Ni<sub>2</sub>AuIn intermetallic [P4/mmm] was studied in PBEsol, where its elastic modulus C<sub>13</sub> equals 148.2 GPa, its elastic modulus C<sub>33</sub> equals 210.9 GPa, its elastic modulus C<sub>44</sub> equals 98.78 GPa, its Poisson's ratio (Hill) equals 0.327, its longitudinal sound speed in the polycrystalline material equals 4.567 km/s and its isotropic aggregate V<sub>S</sub> equals 2.317 km/s.

the potassium lithium thallium arsenide KLiTlAs [R3m] was studied in PBEsol, where its elastic modulus C<sub>13</sub> equals 10.55 GPa, its elastic modulus C<sub>33</sub> equals 28.92 GPa, its elastic modulus C<sub>44</sub> equals 8.68 GPa, its Poisson's ratio (Hill) equals 0.267, its longitudinal sound speed in the polycrystalline material equals 2.736 km/s and its isotropic aggregate V<sub>S</sub> equals 1.544 km/s.

In experiments on NaCl (Fm-3m), the Poisson's ratio is 0.248 (treated as isotropic solid) and the transverse speed of sound is 2.61 km/s (Voigt-Reuss-Hill average of measured elastic constants). In experiments on NaCl (halite, Fm-3m), the longitudinal speed of sound is 4.5 km/s (isotropic polycrystal average). Within PBEsol, sodium chloride [R3m] is found to have an elastic modulus C<sub>13</sub> of 15.77 GPa, an elastic modulus C<sub>33</sub> of 17.12 GPa, an elastic modulus C<sub>44</sub> of 3.17 GPa, a Poisson's ratio (Hill) of 0.438, a longitudinal sound speed in the polycrystalline material of 3.515 km/s and an isotropic aggregate V<sub>S</sub> of 1.169 km/s.

Within PBEsol, CaMgOS [P63mc] is found to have an elastic modulus C<sub>13</sub> of 50.39 GPa, an elastic modulus C<sub>33</sub> of 111.4 GPa, an elastic modulus C<sub>44</sub> of 38.76 GPa, a Poisson's ratio (Hill) of 0.286, a longitudinal sound speed in the polycrystalline material of 6.791 km/s and an isotropic aggregate V<sub>S</sub> of 3.715 km/s.

Within r2SCAN, GaAl<sub>3</sub>P<sub>3</sub>Sb [R3m] is found to have an elastic modulus C<sub>13</sub> of 39.57 GPa, an elastic modulus C<sub>33</sub> of 157.7 GPa, an elastic modulus C<sub>44</sub> of 41.52 GPa, a Poisson's ratio (Hill) of 0.253, a hardness (Vickers, empirical estimate) of 7.002 GPa and a longitudinal sound speed in the polycrystalline material of 6.444 km/s.

Within r2SCAN, the manganese cobalt aluminum silicide Mn<sub>2</sub>Co<sub>4</sub>AlSi [R-3m] is found to have an elastic modulus C<sub>13</sub> of 102.6 GPa, an elastic modulus C<sub>33</sub> of 453.3 GPa, an elastic modulus C<sub>44</sub> of 111.3 GPa, a largest local spin magnetic moment μ<sub>spin</sub> of 3.006 μ_B, a Poisson's ratio (Hill) of 0.256 and a longitudinal sound speed in the polycrystalline material of 7.200 km/s.

HfTa<sub>2</sub>Fe<sub>3</sub> intermetallic [P4/mmm] was studied in PBEsol, where its elastic modulus C<sub>13</sub> equals 155.9 GPa, its elastic modulus C<sub>33</sub> equals 324.7 GPa, its elastic modulus C<sub>44</sub> equals 68.67 GPa, its largest local spin magnetic moment μ<sub>spin</sub> equals 0.965 μ_B, its Poisson's ratio (Hill) equals 0.344 and its longitudinal sound speed in the polycrystalline material equals 4.793 km/s.

Within r2SCAN, Cr<sub>7</sub>Ga intermetallic [I4/mmm] (remark: doubtful) is found to have an elastic modulus C<sub>13</sub> of 43.42 GPa, an elastic modulus C<sub>33</sub> of 246.1 GPa, an elastic modulus C<sub>44</sub> of 126.8 GPa, a largest local spin magnetic moment μ<sub>spin</sub> of 2.793 μ_B, a Poisson's ratio (Hill) of 0.115 and a longitudinal sound speed in the polycrystalline material of 6.319 km/s.

Within r2SCAN, ZrIn<sub>3</sub> intermetallic [I4/mmm] is found to have an elastic modulus C<sub>13</sub> of 44.35 GPa, an elastic modulus C<sub>33</sub> of 147.2 GPa, an elastic modulus C<sub>44</sub> of 52.81 GPa, a Poisson's ratio (Hill) of 0.239, a longitudinal sound speed in the polycrystalline material of 4.412 km/s and an isotropic aggregate V<sub>S</sub> of 2.584 km/s.

Within LDA, the calcium zinc silicide CaZnSi [P-6m2] is found to have an elastic modulus C<sub>13</sub> of 32.09 GPa, an elastic modulus C<sub>33</sub> of 71.97 GPa, an elastic modulus C<sub>44</sub> of 35.32 GPa, a Poisson's ratio (Hill) of 0.221, a longitudinal sound speed in the polycrystalline material of 5.705 km/s and an isotropic aggregate V<sub>S</sub> of 3.416 km/s.

Within rev-vdW-DF2, nickel disulfide [P-3m1] is found to have an elastic modulus C<sub>13</sub> of 34.03 GPa, an elastic modulus C<sub>33</sub> of 60.95 GPa, an elastic modulus C<sub>44</sub> of 19.14 GPa and a Poisson's ratio (Hill) of 0.282.

Within PBEsol, YRu<sub>2</sub>Li<sub>3</sub> intermetallic [P6/mmm] is found to have an elastic modulus C<sub>13</sub> of 29.62 GPa, an elastic modulus C<sub>33</sub> of 114.9 GPa, an elastic modulus C<sub>44</sub> of 30.04 GPa, a largest local spin magnetic moment μ<sub>spin</sub> of 0.266 μ_B and a Poisson's ratio (Hill) of 0.376.

Within PBEsol, CrRh<sub>2</sub>Ni<sub>9</sub> intermetallic [P4/mmm] is found to have an elastic modulus C<sub>13</sub> of 192.0 GPa, an elastic modulus C<sub>33</sub> of 320.3 GPa, an elastic modulus C<sub>44</sub> of 147.3 GPa, a largest local spin magnetic moment μ<sub>spin</sub> of 1.528 μ_B, a Poisson's ratio (Hill) of 0.304 and a longitudinal sound speed in the polycrystalline material of 6.194 km/s.

Within PBEsol, Mn2Rh3Ge [P-3m1] (at 6 GPa) is found to have an elastic modulus C<sub>13</sub> of 154.5 GPa, an elastic modulus C<sub>33</sub> of 427.9 GPa, an elastic modulus C<sub>44</sub> of 91.36 GPa, a largest local spin magnetic moment μ<sub>spin</sub> of 3.615 μ_B, a Poisson's ratio (Hill) of 0.315 and a longitudinal sound speed in the polycrystalline material of 6.103 km/s.

Within r2SCAN, FeGaAl intermetallic [P4<sub>2</sub>/mmc] (remark: not the ground state) is found to have an elastic modulus C<sub>13</sub> of 48.48 GPa, an elastic modulus C<sub>33</sub> of 350.7 GPa, an elastic modulus C<sub>44</sub> of 55.64 GPa, a largest local spin magnetic moment μ<sub>spin</sub> of 1.747 μ_B, a Poisson's ratio (Hill) of 0.248 and a longitudinal sound speed in the polycrystalline material of 6.172 km/s.

the manganese chromium phosphide MnCrP<sub>2</sub> [P6<sub>3</sub>/mmc] was studied in PBEsol, where its elastic modulus C<sub>13</sub> equals 151.8 GPa, its elastic modulus C<sub>33</sub> equals 381.5 GPa, its elastic modulus C<sub>44</sub> equals 201.3 GPa, its largest local spin magnetic moment μ<sub>spin</sub> equals 1.261 μ_B, its Poisson's ratio (Hill) equals 0.235 and its longitudinal sound speed in the polycrystalline material equals 7.575 km/s.

Within PBEsol, B<sub>2</sub>AsP [P-4m2] is found to have an elastic modulus C<sub>13</sub> of 77.09 GPa, an elastic modulus C<sub>33</sub> of 309.4 GPa, an elastic modulus C<sub>44</sub> of 165.4 GPa, a Poisson's ratio (Hill) of 0.145, a hardness (Vickers, empirical estimate) of 21.70 GPa and a longitudinal sound speed in the polycrystalline material of 9.068 km/s.

Within PBEsol, Cs<sub>2</sub>CoSeSF [Cm] (remark: doubtful: it relaxed to a cell whose proportions differ from the given one's by over 8%) is found to have an elastic modulus C<sub>13</sub> of 31.09 GPa, an elastic modulus C<sub>33</sub> of 91.96 GPa, an elastic modulus C<sub>44</sub> of 27.02 GPa, a Poisson's ratio (Hill) of 0.275, a longitudinal sound speed in the polycrystalline material of 3.970 km/s and an isotropic aggregate V<sub>S</sub> of 2.212 km/s.

Within HSE06, HfTiNbGa intermetallic [P4mm] is found to have an elastic modulus C<sub>13</sub> of 94.51 GPa, an elastic modulus C<sub>33</sub> of 167.4 GPa, an elastic modulus C<sub>44</sub> of 77.55 GPa and a Poisson's ratio (Hill) of 0.362.

SrZrTeO<sub>6</sub> [P312] was studied in PBEsol, where its elastic modulus C<sub>13</sub> equals 51.49 GPa, its elastic modulus C<sub>33</sub> equals 91.27 GPa, its elastic modulus C<sub>44</sub> equals 38.00 GPa, its Poisson's ratio (Hill) equals 0.302, its longitudinal sound speed in the polycrystalline material equals 5.431 km/s and its isotropic aggregate V<sub>S</sub> equals 2.893 km/s.

CsIF<sub>2</sub> [P6<sub>3</sub>/mmc] was studied in BLYP, where its elastic modulus C<sub>13</sub> equals 10.98 GPa, its elastic modulus C<sub>33</sub> equals 24.54 GPa, its elastic modulus C<sub>44</sub> equals 1.33 GPa and its Poisson's ratio (Hill) equals 0.403.

Ba2Fe2OSe2Cl2 [I4/mmm] was studied in r2SCAN, where its elastic modulus C<sub>13</sub> equals 32.54 GPa, its elastic modulus C<sub>33</sub> equals 82.21 GPa, its elastic modulus C<sub>44</sub> equals 29.22 GPa, its largest local spin magnetic moment μ<sub>spin</sub> equals 3.525 μ_B and its Poisson's ratio (Hill) equals 0.340.

Within r2SCAN, Ca<sub>4</sub>PS<sub>2</sub>Cl [I4/mmm] is found to have an elastic modulus C<sub>13</sub> of 20.76 GPa, an elastic modulus C<sub>33</sub> of 97.50 GPa, an elastic modulus C<sub>44</sub> of 30.41 GPa, a Poisson's ratio (Hill) of 0.215, a longitudinal sound speed in the polycrystalline material of 6.365 km/s and an isotropic aggregate V<sub>S</sub> of 3.836 km/s.

MgSn3C4N8 [R-3m] was studied in HSE06, where its elastic modulus C<sub>13</sub> equals 56.13 GPa, its elastic modulus C<sub>33</sub> equals 185.4 GPa, its elastic modulus C<sub>44</sub> equals 20.24 GPa, its Poisson's ratio (Hill) equals 0.336, its longitudinal sound speed in the polycrystalline material equals 5.247 km/s and its isotropic aggregate V<sub>S</sub> equals 2.607 km/s.